At the DFT (PBE) level, BaAlGeH (space group P3m1) (+2% biaxial strain in the (0001) plane) shows a theoretical direct band gap of 1.071 eV.
According to PET-OMAD-S (machine-learned potential), germanium-I (3 GPa) has a volume per atom of 21.9 Å³/atom. Measurements on Ge (Fd-3m) at ambient pressure find a volume of 22.64 Å³/atom (298 K, diffraction).
According to PET-OMat-S (machine-learned potential), Mo3Rh (space group P-6m2) (remark: without LO-TO splitting) has a highest phonon wavenumber at q = 0 (without LO–TO splitting) of 223 cm^-1.
According to DFT (PBEsol), LuB2 (space group P6/mmm) (on the lattice of MgB2) has an electron-phonon resistivity at 300 K of 6.8 μΩ cm.
At the r2SCAN meta-GGA level, InAuCuSb (space group P3m1) shows a volume per atom of 20.7 Å³/atom.
At the r2SCAN meta-GGA level, Pt2GeSi (space group P4/mmm) shows an ab-plane ρ × λ of 8.990 10⁻¹⁶ Ω m² and a ρ0 × λ (∥ c) of 9.411 10⁻¹⁶ Ω m².
According to DFT (PBE), ordered Sc0.5In0.5N (space group R-3m, no. 166) ([0001]–[1-100] shear strain: +1.8%) has a direction-averaged hole mass mh (harmonic mean) of 0.414 m_0, an elastic strain energy of 0.946 meV atom⁻¹ and a shear stress σs of 1.361 GPa.
According to PET-OMAD-S (machine-learned potential), Li1 Pt1 (space group P-6m2, no. 187) has a bulk modulus B of 129 GPa.
According to PET-OMAD-S (machine-learned potential), B1 Ga1 P2 (space group P3m1, no. 156) has an isotropic shear modulus μ (Hill approximation) of 66.99 GPa, a Young's modulus (Voigt–Reuss–Hill average) of 166.2 GPa, a stiffness matrix element C11 of 182.8 GPa, a stiffness matrix element C12 of 69.42 GPa, a stiffness matrix element C13 of 41.86 GPa and a stiffness matrix element C33 of 298.5 GPa.
At the DFT (PBEsol) level, defect chalcopyrite cadmium gallium telluride shows a volume per atom of 31.4 Å³/atom. In the lab, it shows a volume of 31.32 Å³/atom (diffraction).
According to DFT (PBEsol), TiRuNiAl (space group P4mm) (remark: without LO-TO splitting) has a highest phonon wavenumber at q = 0 (without LO–TO splitting) of 411 cm^-1.
At the revPBE level, titanium(II) fluoride (space group Fm-3m, no. 225) shows a magnetization M of 0.67 μB/atom.
According to DFT (PBEsol), Zr2VCN2 (space group I4mm) (remark: doubtful) has a theoretical bandgap energy of 0.00 eV.
At the DFT (PBEsol) level, Nb2 W3 (space group R-3m, no. 166) shows a theoretical density of 15.00 g/cc, a ⟨dNN⟩ of 2.743 Å, an a of 4.517 Å, a c of 13.86 Å and an average Nb-site bond length (8 nearest neighbors) of 2.781 Å.
According to DFT (PBEsol), zinc-blende boron monophosphide (space group F-43m, no. 216) has an isotropic shear modulus μ (Hill approximation) of 163.2 GPa, a Young's modulus (Voigt–Reuss–Hill average) of 370.6 GPa, a stiffness matrix element C11 of 346.2 GPa, a stiffness matrix element C12 of 80.86 GPa, a stiffness matrix element C44 of 187.7 GPa and a Poisson's ratio (Hill) of 0.135. In the lab, BP (F-43m) shows a shear modulus of 136 GPa, a Young's modulus of 324 GPa, a C11 of 315 GPa (cubic, single crystal, 298 K), a C12 of 100 GPa (293 K), a C44 of 160 GPa (zincblende, 298 K, Brillouin scattering) and a Poisson's ratio of 0.19.
According to DFT (PBEsol), L12 scandium trialuminide has a volume per atom of 16.9 Å³/atom.